DFT results

Q: What does r²SCAN+D3(BJ)-ATM give for trigonal ReMoS3Se [P3m1] (remark: doubtful: it includes the strain energy of another functional's geometry)?
A: The formation energy is -0.65 eV/atom.

Task: estimate the PBE+D3(BJ) result for monoclinic ordered WSe1.25Te0.75 [Cm].
Answer: formation energy -0.35 eV/atom

Q: What does PET-OMat-S (machine-learned potential) give for monoclinic ordered Sn1.5Ge0.5C [Cm]?
A: The formation energy is 0.68 eV/atom.

Q: What does PBE give for In2AlPSb2 [Imm2]?
A: The formation energy is -0.17 eV/atom.

Task: estimate the PBE result for triclinic Li3InAs2Mo2O14 [P-1].
Answer: formation energy -1.78 eV/atom

Q: What does PBE give for monoclinic ordered Hf0.5Ti0.5O2 [C2/m] (remark: doubtful: it includes the strain energy of another functional's geometry)?
A: The formation energy is -3.29 eV/atom.
Experiment gives HfTiO4 (orthorhombic alpha-PbO2 type, disordered, Pbcn) a formation enthalpy of -2034 kJ/mol (powder, 298 K, oxide-melt solution calorimetry with tabulated oxide enthalpies).

Q: What does PET-MAD-S 1.6 (machine-learned potential) give for orthorhombic intermetallic Au3Pd [Pmmn]?
A: The formation energy is -0.06 eV/atom.
Measurements on Au3Pd (alloy, Fm-3m) find a formation enthalpy of -32 kJ/mol, or -0.082 eV/atom (298 K, direct reaction calorimetry).

Task: estimate the PBE result for trigonal thallium gold sulfide Tl4Au6S5 [P31m] (remark: doubtful: it includes the strain energy of another functional's geometry).
Answer: formation energy -0.21 eV/atom

Q: What does PBE give for rhombohedral ordered InAs0.8Sb0.2 [R3m]?
A: The formation energy is -0.20 eV/atom.

Q: What does PBEsol give for AuSn [Pnma]?
A: The formation energy is -0.20 eV/atom.
Experiment gives AuSn (Δ, P63/mmc) a formation enthalpy of -30.45 kJ/mol (273 K).

Task: estimate the PBEsol result for Sr2SnTiO6 [P4/mmm].
Answer: formation energy -2.79 eV/atom

Task: estimate the PW91 result for orthorhombic TaOS [Cmmm] (remark: doubtful: it includes the strain energy of another functional's geometry).
Answer: formation energy -1.70 eV/atom

Q: What does PBEsol give for rhombohedral CdSb2TiS6 [R3]?
A: The formation energy is -0.62 eV/atom.

Task: estimate the r²SCAN+D4 result for orthorhombic strontium beryllium oxide SrBeO2 [Cmcm] (remark: doubtful: it includes the strain energy of another functional's geometry).
Answer: formation energy -2.98 eV/atom

Task: estimate the LAK result for tetragonal tin telluride Sn5Te4 [I4/mmm] (remark: doubtful: it includes the strain energy of another functional's geometry).
Answer: formation energy 0.14 eV/atom

Q: What does PBEsol give for monoclinic intermetallic Cu3Ag3Sn2 [Pm]?
A: The formation energy is 0.12 eV/atom.